CdHgTe<sub>2</sub> [No. 156] was studied in MN15-L, where its theoretical minimum direct band gap equals 0.161 eV.
CuInTe<sub>2</sub> [No. 122] (shear strain of +1.8% between the [110] and [001] directions) was studied in r²SCAN, where its theoretical minimum direct band gap equals 0.395 eV. Measurements on unstrained CuInTe2 (I-42d) find a band gap of 0.95 eV.
Within HSE, α-GeSe [Pnma] (-0.5% uniaxial strain along [010]) is found to have a theoretical minimum direct band gap of 1.401 eV. In experiments on unstrained GeSe (Pnma), the smallest direct gap is 1.15 eV (single crystal, room-temperature absorption).
Within HSE, Al<sub>4</sub>PAsSb<sub>2</sub> [No. 160] (shear strain of +3.6% between the [1-100] and [11-20] directions) is found to have a theoretical minimum direct band gap of 1.044 eV, a strain energy E<sub>s</sub> of 4.270 meV/atom and a shear stress τ of 1.498 GPa.